Computed values

| Compound | Symmetry | System | observed | Method | PBEsol band gap [eV] |
|---|---|---|---|---|---|
| full-Heusler Co2FeGa | - | compare: elements | band gap 0 eV (metallic, no gap) | PBEsol | 0.00 |
| ZrNb3C4 | R-3m | compare: mixture | - | PBEsol | 0.00 |
| Ca2Ir2Si | C2/c | compare: elements | - | PBEsol | 0.00 |